First-principles data

DFT-r2SCAN predicts that Cs5F4Cl [C2/m, monoclinic] has a volume of 30.0 Å³ per atom.

PET-OMat-S+D3(BJ) (machine-learned potential) gives YScIn2N4 [P2/m, monoclinic] (+2.4% biaxial strain in the (001) plane) a volume of 13.2 Å³ per atom.

DFT-r2SCAN gives zinc blende CdSe [F-43m, cubic] a volume of 28.9 Å³ per atom. As measured, CdSe (P63mc) has a volume of 28.05 Å³/atom (diffraction).

r2SCAN+SOC gives GaAl4PSb4 [R3m] a volume of 27.4 Å³ per atom.

DFT-HSE06 predicts that ScTa3Nb4 [P4/mmm, tetragonal] has a volume of 18.5 Å³ per atom.

PET-MAD-S 1.6 (machine-learned potential) gives Nb3In [Pm-3n] (at 12 GPa) a volume of 17.4 Å³ per atom. In experiments on Nb3In (Pm-3n) at ambient pressure, the volume is 18.64 Å³/atom (diffraction).

DFT-r2SCAN predicts that Cd3Zn4O7 [R3m, rhombohedral] has a volume of 13.6 Å³ per atom.

rigid-ion Morse (force field) predicts that rock salt BaO [Fm-3m, cubic] (at 4 GPa) has a volume of 19.6 Å³ per atom.

DFT-PBEsol gives Mg2Sn4S5Se [Pmm2, orthorhombic] a volume of 22.4 Å³ per atom.

SevenNet-l3i5 (machine-learned potential) predicts that LaSc5O9 [Cm] has a volume of 12.2 Å³ per atom.

DFT (LDA) predicts that Ba2SrNSb [P4/mmm, tetragonal] has a volume of 29.8 Å³ per atom.

WC predicts that Ag2MgI4 [P-42m] has a volume of 35.9 Å³ per atom.

rev-vdW-DF2 gives Bi2S3 [R-3c, rhombohedral] a volume of 28.5 Å³ per atom. Experiment gives Bi2S3 (Pnma) a volume of 25.35 Å³/atom (diffraction).

TM gives Fe2Co3Sn [P-3m1, trigonal] a volume of 12.5 Å³ per atom.

DFT-PBEsol gives Ti6Zn2Al3In [I4mm] a volume of 15.9 Å³ per atom.

DFT-PBEsol predicts that Y4Pd3PtBi4 [P-43m] has a volume of 24.3 Å³ per atom.